DFT results

When a (0001) slab of ilmenite-type SnZnO₃ (space group R3̄, no. 148) (slab thickness = 4.8 Å) is calculated with GGA-PBE, the surface formation energy is 0.33 J m⁻².
We ran PBE+D3(BJ) on a neutral Cu vacancy in CuAl4 (space group Immm) (35-atom cell) and found that its DOS near E_F (about ±0.4 eV) is 0.409 states/eV per atom.
When S substituting for P in CaCuP (space group P63/mmc) (1 in 8) is calculated with r²SCAN (remark: doubtful), the DOS near E_F (about ±0.4 eV) is 0.214 states/eV per atom.
We ran LDA on a free-standing 2D crystal of InSbTe₃ (space group R3m, no. 160) (2 ML) (remark: doubtful) and found that its DOS near E_F (about ±0.2 eV) is 0.120 states/eV per atom.
We ran SevenNet-0 (machine-learned potential) on Al₂RhRu (space group P4/mmm, no. 123) and found that its softest optical mode frequency at q = 0 (negative if unstable) is 67.18 cm^-1.
We ran r²SCAN on ordered Hf₀.₆Zr₀.₄N (space group R3̄m, no. 166) and found that its DOS near E_F (about ±0.4 eV) is 0.288 states/eV per atom.
We ran PET-OMat-S (machine-learned potential) on Co₂SbAsSe₂ (space group P2₁, no. 4) and found that its softest optical mode frequency at q = 0 (negative if unstable) is 103.8 cm^-1.
When a neutral aluminum vacancy in AlInCu₂O₄ (space group R3̄m, no. 166) (32-site supercell) is calculated with GGA-PBEsol, the average nearest-neighbor outward relaxation at the defect site is 0.218 Å and the greatest distance moved by any host atom is 0.226 Å.
When a sheet of α-SnO (space group P4/nmm) (1 layer) is calculated with PBE+D3(BJ), the VBM depth below vacuum is 5.39 eV. In experiments on SnO (P4/nmm), the ionisation energy is 4.65 eV (film, p-type, measured in air, photoelectron spectroscopy in air).
We ran PBEsol+D3(BJ) on a free-standing 2D crystal of beta-GaSe (space group P6₃/mmc, no. 194) (layer number N = 1) and found that its calculated electronic band gap is 2.31 eV. Experiment gives GaSe (P63/mmc) a band gap of 3.0 eV (film, doped, 2 layers, 77 K, scanning tunnelling spectroscopy).
When a nickel atom occupying a lithium lattice site in TiCoLi₂O₄ (space group C2/m, no. 12) (x_Ni = 12.5%) is calculated with GGA-PBE, the cell parameter a is 9.940 Å, the unit-cell parameter b is 2.944 Å, the c is 5.094 Å, the mean distance between the dopant and its 6 nearest neighbours is 2.116 Å and the change in average atomic volume is 0.006 %.
We ran PBE+D3 on BiGaInI (space group P6₃mc, no. 186) (remark: doubtful: it includes the strain energy of another functional's geometry) and found that its heat of formation is -0.18 eV/atom.
When zinc-blende AlSb is calculated with PET-OMat-S (machine-learned potential), the average volume per atom is 30.2 A^3/atom. Measurements on it find a volume of 28.86 Å³/atom (diffraction).
We ran GGA-PBEsol on a (111) slab of cubic Mg₂Ge (slab thickness = 14.7 Å) and found that its nearest-neighbor distance averaged over all atoms is 2.729 Å, its extent of the slab's atomic coordinates along the surface normal is 12.52 Å and its shortest interatomic contact is 2.684 Å.
We ran PET-OMAD-S (machine-learned potential) on WTa₅C₆ (space group Cmmm, no. 65) and found that its softest optical mode frequency at q = 0 (negative if unstable) is -66.17 cm^-1.
We ran HSEsol on N substituting for O (next to 3 Cd and 1 Sn) in CdSnO3 (space group C2/m) (16.7% N) and found that its calculated widest band gap in the vicinity of the Fermi level is 0.381 eV, its calculated energy separation between the highest filled and lowest empty states is 0.381 eV, its total spin magnetic moment of the cell is 1 μ_B and its largest atomic spin magnetic moment is 0.643 μ_B. Measurements on undoped CdSnO3 (perovskite) find a band gap of 3.0 eV.